{"compound": "LaIr2Si", "space_group": "I41/amd", "method": "DFT (PBE)", "bulk modulus [GPa]": 160}
{"compound": "TiBeB", "space_group": "#63", "method": "DFT (PBE)", "bulk modulus [GPa]": 127}
{"compound": "Ag2AuIn4Pb2", "space_group": "#139", "method": "DFT (r2SCAN)", "bulk modulus [GPa]": 57}
{"compound": "Hf2MoIn", "space_group": "#225", "method": "DFT (r2SCAN)", "bulk modulus [GPa]": 145}
{"compound": "Ca3YMg4", "space_group": "#229", "system": "non-spin-polarized", "method": "DFT (PBE)", "bulk modulus [GPa]": 30}
{"compound": "cubic zirconium oxysulfide", "system": "non-spin-polarized", "method": "r2SCAN+rVV10", "bulk modulus [GPa]": 147}
{"compound": "Gd2Bi", "space_group": "#129", "method": "DFT (r2SCAN)", "bulk modulus [GPa]": 55}
{"compound": "Mo2MnB3", "space_group": "#63", "method": "DFT (r2SCAN)", "bulk modulus [GPa]": 275}
{"compound": "Nb2Be2Zn", "space_group": "P4/mbm", "method": "DFT (r2SCAN)", "bulk modulus [GPa]": 163}
{"compound": "DyPd2Sn", "space_group": "Fm-3m", "method": "DFT (PBE)", "bulk modulus [GPa]": 109}
{"compound": "diiodine pentoxide (I2O5)", "space_group": "#14", "method": "r2SCAN+rVV10", "bulk modulus [GPa]": 32}
{"compound": "ScAu2In", "space_group": "#225", "method": "DFT (r2SCAN)", "bulk modulus [GPa]": 117}
{"compound": "YTe", "space_group": "P63/mmc", "method": "DFT (r2SCAN)", "bulk modulus [GPa]": 64, "experiment": "YTe (Fm-3m): bulk modulus 67 GPa (powder, high-pressure energy-dispersive XRD)"}
{"compound": "VS", "space_group": "Pnma", "method": "DFT (PBE)", "bulk modulus [GPa]": 147}
{"compound": "AlB2-type chromium diboride", "system": "non-spin-polarized", "method": "DFT (r2SCAN)", "bulk modulus [GPa]": 305, "experiment": "CrB2 (P6/mmm): bulk modulus 230 GPa (powder, high-pressure X-ray diffraction)"}
{"compound": "La3Nb2N6", "space_group": "#139", "method": "DFT (r2SCAN)", "bulk modulus [GPa]": 165}
{"compound": "Cs13Bi3F4", "space_group": "#229", "method": "DFT (r2SCAN)", "bulk modulus [GPa]": 12}
{"compound": "Tl2TeSe4", "space_group": "#63", "method": "r2SCAN+rVV10", "bulk modulus [GPa]": 30}
{"compound": "TlAuBr3", "space_group": "#12", "method": "r2SCAN+rVV10", "bulk modulus [GPa]": 21}
{"compound": "half-Heusler LiMgBi", "space_group": "F-43m", "method": "DFT (r2SCAN)", "bulk modulus [GPa]": 35}
{"compound": "K3Au3Bi2", "space_group": "#186", "method": "r2SCAN+rVV10", "bulk modulus [GPa]": 17}
{"compound": "SrCrMoO7", "space_group": "#12", "method": "DFT (r2SCAN)", "bulk modulus [GPa]": 22}
{"compound": "LaAuSn", "space_group": "#187", "system": "non-spin-polarized", "method": "DFT (r2SCAN)", "bulk modulus [GPa]": 58}
{"compound": "barium magnesium fluoride (BaMgF4)", "space_group": "#36", "method": "DFT (r2SCAN)", "bulk modulus [GPa]": 61, "experiment": "bulk modulus 60.65 GPa (orthorhombic, 293 K, adiabatic, Hill average of single-crystal constants, ultrasonic pulse)"}
{"compound": "GdZnSi", "space_group": "#119", "method": "DFT (r2SCAN)", "bulk modulus [GPa]": 90}
{"compound": "LiScIr2H6", "space_group": "#225", "method": "DFT (r2SCAN)", "bulk modulus [GPa]": 145}
{"compound": "KNaCu2O4", "space_group": "#63", "method": "r2SCAN+rVV10", "bulk modulus [GPa]": 64}
{"compound": "GdRh3Si2", "space_group": "#74", "method": "DFT (PBE)", "bulk modulus [GPa]": 170}
{"compound": "Tb3Ta2B10", "space_group": "C2/m", "system": "no spin", "method": "DFT (PBE)", "bulk modulus [GPa]": 216}
{"compound": "Nb3Si2", "space_group": "#127", "method": "DFT (r2SCAN)", "bulk modulus [GPa]": 203}
{"compound": "NaVWO6", "space_group": "#8", "method": "r2SCAN+rVV10", "bulk modulus [GPa]": 70}
{"compound": "CuAsCl", "space_group": "#164", "method": "r2SCAN+rVV10", "bulk modulus [GPa]": 38}